First-principles data

compound  symmetry  case  functional  remark  result  measured
monoclinic O8SiSn3  P2/m  -  GGA-PBEsol  -  average nearest-neighbor distance around Sn (CN = 6) 2.050 Å  -
trigonal Ge4Si3Sn  P3m1  Bi(Sn) defect, 1 in 4  GGA-PBE  -  DOS within ~0.4 eV of EF 0.146 states/eV per atom  -
wurtzite MgTe  -  V(Mg)⁰ defect, 36-atom cell  PBE0  -  computed width of the largest electronic gap close to EF 2.550 eV; computed highest occupied to lowest unoccupied eigenvalue gap 0.883 eV; M_tot per cell 2 μ_B; max. atomic spin moment ms 0.300 μ_B  undoped MgTe (β, wurtzite, P63mc): band gap 3.49 eV (direct)
Bi2Sb2TeSe5  -  sheet  revPBE+D3(BJ)  doubtful: it includes the strain energy of another functional's geometry  E_mix (reference: BiSbTe3 and BiSbSe3 sheets of the same type) 20.44 meV/atom  -
MgCu2-type Ni2Y  -  -  GGA-PBE  -  lattice constant a 7.188 Å  a = 7.181 Å (diffraction)
rhombohedral CdPb3Te4  R-3m  -  MACE-MPA-0 (machine-learned potential)  -  cell volume per atom 33.6 Å³ per atom  -
Sr2TiNbO6  Fm-3m  neutral O vacancy, 30-atom cell  optB88-vdW  -  DOS within ~0.4 eV of EF 0.301 states/eV per atom  -
(001) rutile-type F2V surface  -  6.6 Å film  LDA+U  -  electron affinity 2.58 eV  -
moganite (O2Si)  -  (001)-oriented surface, 13.7 Å film  HSE06@PBE  -  ionization potential 8.07 eV  O2Si (amorphous): ionisation energy 9.4 eV
(10-10) wurtzite CdSe surface  -  7.6 Å film  GGA-PBE  -  electron affinity 4.38 eV  CdSe (P63mc): electron affinity 4.95 eV (approximate value)
monoclinic AlIn2N6Sc3  Cm  -  PET-OMat-S (machine-learned potential)  -  G_VRH 112.5 GPa; polycrystalline Young's modulus (Hill) 279.4 GPa; highest Γ-point phonon frequency of the simulation cell 640.7 1/cm; Poisson's ratio (Hill) 0.242; longitudinal sound velocity vl (polycrystalline) 7.615 km/s; polycrystalline transverse sound velocity 4.445 km/s  -
Nb2V2CN3  Imm2  neutral Nb-on-V antisite, 32-atom cell, from the pure elements  r2SCAN+SOC  doubtful: it includes the strain energy of another functional's geometry  E_f 0.06 eV  -
InGaNSb  R3m  (11-20) surface, 7.7 Å film  PET-OMat-S (machine-learned potential)  -  surface energy σ 0.25 J/m²  -
RuAl  R-3m  Ge substituting for Al, under -1.5% of biaxial strain in the (111) plane, 1 in 16  GGA-PBEsol  -  lattice constant a 4.145 Å; unit-cell edge length c 5.209 Å; mean distance between the dopant and its 8 nearest neighbours 2.534 Å; atomic volume change ΔΩ/Ω0 0.028 %  -
Ge3Si3N8  R-3m  -  GGA-PBE  -  average electron effective mass 0.33 m0  -
sederholmite (NiSe)  -  (10-10)-oriented surface, 12.5 Å film  PW91  -  E_vac − EF 5.00 eV  -
(10-10) ε-NTa surface  P-62m  12.0 Å film  GGA-PBE  doubtful: it includes the strain energy of another functional's geometry  surface energy σ 2.79 J/m²  -
orthorhombic In2S4Sr  Cccm  -  GGA-PBE  -  ΔEf -1.04 eV/atom  -
CrFeAs2  Pmc21  -  GGA-PBEsol  -  max. atomic spin moment ms 1.233 μ_B  -
(100) tetragonal Br3CsPb surface  I4/mcm  12.2 Å film  GGA-PBEsol  -  surface energy σ 0.14 J/m²  -
(001) cubic Fe surface  Im-3m  13.8 Å film  GGA-PBEsol  -  DOS within ~0.2 eV of EF 1.222 states/eV per atom; spin polarisation of the electronic states near the Fermi level 2.02 %; max. atomic spin moment ms 2.936 μ_B  -
(100) tetragonal LaO4V surface  -  11.3 Å film  GGA-PBEsol  -  electron affinity 4.20 eV  -
Al2Cu  Cmcm  (010) surface, 5.8 Å film  GGA-PBEsol  -  average nearest-neighbor distance 2.608 Å; slab thickness d between the centres of the outermost atoms 4.303 Å; shortest interatomic distance 2.540 Å  -
(100) tetragonal Cu2Sb2Sr surface  P4/nmm  6.8 Å film  GGA-PBEsol  -  average nearest-neighbor distance 2.729 Å; slab thickness d between the centres of the outermost atoms 4.896 Å; shortest interatomic distance 2.532 Å  -
(110) cubic HfW surface  Pm-3m  14.0 Å film  GGA-PBEsol  -  DOS within ~0.2 eV of EF 1.422 states/eV per atom  -
orthorhombic Ge2N4Si  Imma  Ga(Si) defect, 1 in 4  SevenNet-0 (machine-learned potential)  -  energy of substitution 2.83 eV  -
tetragonal BaLi4N2  I4_1/amd  -  PET-OMAD-S (machine-learned potential)  -  bulk elastic modulus 51 GPa  -
orthorhombic Al3B8Mg  Pmmm  Mg(Al)⁰ defect (site 2 of 2), 48-atom cell  GGA-PBE  -  DOS within ~0.4 eV of EF 0.090 states/eV per atom  -
(110) tetragonal GaO4Ta surface  I4_1/amd  4.5 Å film  GGA-PBEsol  -  ionization potential 8.01 eV  -
rhombohedral MgO6Sn2Zn  R3  -  HSE06@PBE  -  computed band gap Eg 3.79 eV  -
monoclinic BiSbSe2Te  C2/m  -  PBE+D3(BJ)  -  lattice constant a 19.36 Å; lattice constant b 4.167 Å; unit-cell edge length c 7.234 Å; ρ 7.068 g cm⁻³; average nearest-neighbor distance 2.887 Å; conventional-cell β 97.08 °  -
(100) orthorhombic IrNbSi surface  Pnma  9.6 Å film  GGA-PBEsol  -  average nearest-neighbor distance 2.466 Å; slab thickness d between the centres of the outermost atoms 9.251 Å; shortest interatomic distance 2.353 Å  -